How well do first-principles methods describe scheelite-type ZrGeO4?

### Lattice constant a
| source | value | notes |
|---|---|---|
| expt. | 4.87 Å | scheelite type |
| expt. | 4.866 Å | X-ray diffraction |
| expt. | 4.871 Å | scheelite |
| BLYP | 4.952 Å | calculated |
| r2SCANh | 4.86 Å | calculated |
| PBE | 4.913 Å | calculated |
| HSEsol | 4.832 Å | calculated |
| r2SCAN0 | 4.842 Å | calculated |
| r2SCAN | 4.873 Å | calculated |
| PBEsol | 4.869 Å | calculated |
| vdW-DF-cx | 4.875 Å | calculated |
| BEEF-vdW | 4.921 Å | calculated |
| LDA | 4.83 Å | calculated |
| vdW-DF3-opt2 | 4.887 Å | calculated |
| HSE06 | 4.862 Å | calculated |
| PBE0 | 4.862 Å | calculated |
| r2SCAN+D4 | 4.864 Å | calculated |

### Highest zone-center phonon (calculated without LO-TO splitting)
| source | value | notes |
|---|---|---|
| expt. | 802 cm⁻¹ | powder, Raman spectroscopy |
| rigid-ion Morse (force field) | 903.8 cm⁻¹ | calculated |
| PBE0 | 809 cm⁻¹ | calculated |
| r2SCANh | 812 cm⁻¹ | calculated |
| LDA | 777 cm⁻¹ | calculated |
| PET-MAD-S 1.6 (machine-learned potential) | 785.2 cm⁻¹ | calculated |
| PBEsol | 764 cm⁻¹ | calculated |
| r2SCAN | 794 cm⁻¹ | calculated |
| HSE06 | 807.4 cm⁻¹ | calculated |
| PET-OMAD-S (machine-learned potential) | 760.4 cm⁻¹ | calculated |

### Lattice constant c
| source | value | notes |
|---|---|---|
| expt. | 10.57 Å | scheelite |
| expt. | 10.55 Å | - |
| B3LYP | 10.69 Å | calculated |
| PBE0 | 10.55 Å | calculated |
| LDA | 10.43 Å | calculated |
| revTPSS | 10.6 Å | calculated |
| r2SCAN | 10.59 Å | calculated |
| rVV10 | 10.73 Å | calculated |
| PBEsol | 10.54 Å | calculated |
| revPBE | 10.79 Å | calculated |
| RPBE | 10.83 Å | calculated |
| HSE06 | 10.55 Å | calculated |
| vdW-DF2 | 10.91 Å | calculated |
| PBE | 10.7 Å | calculated |
| optB86b-vdW | 10.6 Å | calculated |
| vdW-DF-cx | 10.56 Å | calculated |